Computed values

GGA-PBEsol gives TaWIr6 intermetallic (P4/mmm) (remark: without LO-TO splitting) a highest zone-center phonon of 208 cm⁻¹. GGA-PBEsol predicts that the cadmium mercury telluride Cd2HgTe3 (P-4m2) (remark: without LO-TO splitting) has a highest zone-center phonon of 156 cm⁻¹. r2SCAN+D3(BJ) gives Mo2SSe2Te (R3m) ((0001) biaxial strain, ε∥ = +2.4%, ε⊥ = 0) (remark: without LO-TO splitting) a highest zone-center phonon of 417 cm⁻¹. GGA-PBEsol gives NiAs-type magnesium selenide (ε_biax = +1.5% in the (0001) plane) (remark: without LO-TO splitting) a highest zone-center phonon of 366 cm⁻¹. r²SCAN gives NaCsPH (P3m1) (under 2 GPa pressure) (remark: without LO-TO splitting) a highest zone-center phonon of 2260 cm⁻¹. GGA-PBEsol gives CaLaPdZn2 (Imm2) (+2.4% biaxial strain in the (100) plane, other dimensions held) (remark: without LO-TO splitting) a highest zone-center phonon of 206 cm⁻¹. SevenNet-l3i5 (machine-learned potential) gives CsWBr6 (R-3m) (+4.5% biaxial strain in the (0001) plane) (remark: without LO-TO splitting) a highest zone-center phonon of 208 cm⁻¹. SevenNet-l3i5 (machine-learned potential) gives In3B3As2Sb4 (P3m1) (remark: without LO-TO splitting) a highest zone-center phonon of 764 cm⁻¹. GAM gives Hg3ZnSe4 (I-42m) (remark: without LO-TO splitting) a highest zone-center phonon of 162 cm⁻¹. r²SCAN predicts that the magnesium cadmium zinc selenide MgCdZn2Se4 (P-42m) (remark: without LO-TO splitting) has a highest zone-center phonon of 298 cm⁻¹. GGA-PBEsol gives Ga3AlAs2Sb2 (P3m1) (remark: without LO-TO splitting) a highest zone-center phonon of 345 cm⁻¹. LDA gives the yttrium indium nitride YInN2 (I41/amd) (remark: without LO-TO splitting) a highest zone-center phonon of 508 cm⁻¹. rVV10 predicts that PtHf3S3Se5 (P3m1) ((0001) biaxial strain, ε∥ = +2%, ε⊥ = 0) (remark: without LO-TO splitting) has a highest zone-center phonon of 290 cm⁻¹. r²SCAN gives CaAs2O6 (P-31m) (remark: without LO-TO splitting) a highest zone-center phonon of 762 cm⁻¹. GFN1-xTB (tight binding) predicts that GeBi4Te7 (P-3m1) (remark: without LO-TO splitting) has a highest zone-center phonon of 194 cm⁻¹. r2SCAN+D3(BJ) gives GaIn3Se3S (Cm) (remark: without LO-TO splitting) a highest zone-center phonon of 288 cm⁻¹. r²SCAN gives InGaPBi (P3m1) (lattice parameters set to InGaPSb values) (remark: without LO-TO splitting) a highest zone-center phonon of 342 cm⁻¹. Measurements on InSe (R3m) find a highest zone-centre phonon of 227 cm⁻¹ (gamma (layered), Raman). r2SCAN+D3(BJ) predicts that gamma-indium monoselenide (R3m) (remark: without LO-TO splitting) has a highest zone-center phonon of 228 cm⁻¹. EAM (force field) predicts that TiFe4Pd intermetallic (F-43m) (remark: without LO-TO splitting) has a highest zone-center phonon of 441 cm⁻¹. SevenNet-l3i5 (machine-learned potential) predicts that PbSnSeTe (Pmm2) (remark: without LO-TO splitting) has a highest zone-center phonon of 118 cm⁻¹. r²SCAN predicts that Zn8SeTe7 (P3m1) (-3% biaxial strain in the (10-10) plane, other dimensions held) (remark: without LO-TO splitting) has a highest zone-center phonon of 241 cm⁻¹. r²SCAN gives AlB2-type ZrB2 (P6/mmm) (+3% shear strain between [0001] and [1-100]) (remark: without LO-TO splitting) a highest zone-center phonon of 772 cm⁻¹. vdW-DF3-opt2 gives beta-krypton difluoride (remark: without LO-TO splitting) a highest zone-center phonon of 512 cm⁻¹. LDA predicts that Zn2SSe (P-4m2) (remark: without LO-TO splitting) has a highest zone-center phonon of 328 cm⁻¹. GGA-PBEsol predicts that Ag2CuC3N3S3 (Cm) (remark: without LO-TO splitting) has a highest zone-center phonon of 2165 cm⁻¹. PET-OMat-S (machine-learned potential) predicts that the cesium aluminum hydride CsAlH2 (Cmcm) (remark: without LO-TO splitting) has a highest zone-center phonon of 1567 cm⁻¹. GGA-PBEsol predicts that La2Zn3 intermetallic (P-3m1) (remark: without LO-TO splitting) has a highest zone-center phonon of 186 cm⁻¹. PBEsol+D3(BJ) gives the potassium cadmium phosphide KCdP (P63/mmc) (remark: without LO-TO splitting) a highest zone-center phonon of 296 cm⁻¹. HSE predicts that A15 SnMo3 (Pm-3n) (ε_biax = +0.8% in the (110) plane) (remark: without LO-TO splitting) has a highest zone-center phonon of 248 cm⁻¹. r2SCAN+D3(BJ) predicts that Pt5S3Se5Te2 (P3m1) (-3% biaxial strain in the (0001) plane, other dimensions held) (remark: without LO-TO splitting) has a highest zone-center phonon of 326 cm⁻¹. GGA-PBEsol predicts that the cesium rubidium aluminum sulfide CsRbAl2S4 (C2) (uniaxially strained by -3% along [010]) (remark: without LO-TO splitting) has a highest zone-center phonon of 519 cm⁻¹. GGA-PBEsol gives NbPtCu4 intermetallic (F-43m) (ε_biax = +1.6% in the (110) plane) (remark: without LO-TO splitting) a highest zone-center phonon of 376 cm⁻¹.